{"compound": "tetragonal Sc2ZrGaN", "space_group": "P4/mmm", "method": "DFT (PBEsol)", "resistivity times mean free path, ρλ (in the basal plane) [10⁻¹⁶ Ω m²]": 16.30, "resistivity times mean free path, ρλ (along c) [10⁻¹⁶ Ω m²]": 14.18, "Poisson's ratio (Hill average)": 0.221, "longitudinal speed of sound in a polycrystal [km/s]": 6.900, "transverse speed of sound in a polycrystal [km/s]": 4.130, "elastic Debye temperature [K]": 534.8}
{"compound": "tetragonal ScInBiO2", "space_group": "I4mm", "system": "-1.2% biaxial strain parallel to (001)", "method": "DFT (PBEsol)", "remark": "without LO-TO splitting", "highest zone-center phonon [cm-1]": 568}
{"compound": "CsCdP", "space_group": "P4/nmm", "method": "BLYP", "volume [Å³/atom]": 33.8}
{"compound": "cubic Ti3PbB", "space_group": "Pm-3m", "method": "PET-OMat-S (machine-learned potential)", "longitudinal speed of sound in a polycrystal [km/s]": 5.432, "transverse speed of sound in a polycrystal [km/s]": 3.033, "elastic Debye temperature [K]": 394.9}
{"compound": "rhombohedral AuSn2Sb", "space_group": "R-3m", "system": "+1% biaxial strain parallel to (0001)", "method": "DFT (PBEsol)", "density of states within about 0.2 eV of the Fermi level [states/eV per atom]": 0.471, "mean Fermi velocity [10⁵ m/s]": 9.307, "energy relative to the unstrained cell [meV/atom]": 0.406, "mean in-plane stress, positive in tension [GPa]": 0.207}
{"compound": "rhombohedral SnCdHg3S5", "space_group": "R3m", "method": "rSCAN", "electron effective mass [m_e]": 0.13}
{"compound": "rhombohedral Pd2CuSn4", "space_group": "R-3m", "system": "under +5.4% shear between [0001] and [1-100]", "method": "DFT (r2SCAN)", "lowest optical phonon at the zone centre (negative if imaginary) [cm⁻¹]": 46.99}
{"compound": "monoclinic BeMg3SeS3", "space_group": "Cm", "method": "PBEsol0", "calculated band gap [eV]": 4.53}
{"compound": "rock-salt LaSe", "method": "WC", "volume [Å³/atom]": 27.8, "measured": "volume = 27.82 Å³/atom (diffraction)"}
{"compound": "Ti4Si2CN", "space_group": "P-3m1", "method": "hybrid DFT (HSE06)", "bulk modulus [GPa]": 193}
{"compound": "tetragonal Sc3RuPt2", "space_group": "P4/mmm", "method": "hybrid DFT (HSE06)", "density of states within about 0.2 eV of the Fermi level [states/eV per atom]": 0.283}
{"compound": "monoclinic MgMoSe4", "space_group": "P2/c", "method": "PET-OMAD-S (machine-learned potential)", "remark": "without LO-TO splitting", "highest zone-center phonon [cm-1]": 261}
{"compound": "tetragonal YPbO2Cl", "space_group": "I4mm", "method": "DFT (PBEsol)", "calculated smallest direct gap [eV]": 3.172}
{"compound": "monoclinic Ti2TaC2", "space_group": "C2/c", "method": "DFT (PBEsol)", "resistivity at 300 K [μΩ cm]": 21.4}
{"compound": "monoclinic ordered Sc0.5Ga0.5N", "space_group": "P2/m", "system": "-2.4% biaxial strain parallel to (100)", "method": "hybrid DFT (HSE06)", "calculated smallest direct gap [eV]": 2.495, "energy relative to the unstrained cell [meV/atom]": 19.00, "mean in-plane stress, positive in tension [GPa]": -12.75}
{"compound": "Nb6MoPt", "space_group": "Pm-3", "method": "LAK", "formation energy [eV/atom]": -0.26}
{"compound": "cubic TaNi5", "space_group": "F-43m", "method": "DFT (r2SCAN)", "density of states within about 0.2 eV of the Fermi level [states/eV per atom]": 0.691}
{"compound": "TaNb2N", "space_group": "Cmmm", "method": "r2SCAN+rVV10", "density of states within about 0.2 eV of the Fermi level [states/eV per atom]": 0.568, "mean Fermi velocity [10⁵ m/s]": 4.072}
{"compound": "rhombohedral IrCu", "space_group": "R-3m", "method": "hybrid DFT (HSE06)", "elastic constant C13 [GPa]": 148.4, "elastic constant C33 [GPa]": 342.9, "elastic constant C44 [GPa]": 66.54, "Poisson's ratio (Hill average)": 0.324, "longitudinal speed of sound in a polycrystal [km/s]": 4.860, "transverse speed of sound in a polycrystal [km/s]": 2.479}
{"compound": "rhombohedral ordered In0.25Ga0.75P0.75As0.25", "space_group": "R3m", "method": "DFT (r2SCAN)", "volume [Å³/atom]": 22.2}
{"compound": "trigonal ordered MgSe0.5Te0.5", "space_group": "P3m1", "method": "DFT (PBEsol)", "calculated band gap [eV]": 1.71}
{"compound": "tetragonal CaIn3Zn", "space_group": "I4mm", "method": "DFT (r2SCAN)", "volume [Å³/atom]": 24.8}
{"compound": "orthorhombic ScIr2AgB2", "space_group": "Cmmm", "method": "r2SCAN+D3(BJ)-ATM", "volume [Å³/atom]": 13.6}
{"compound": "TaNi3", "space_group": "Pm-3n", "method": "DFT (r2SCAN)", "formation energy [eV/atom]": -0.25}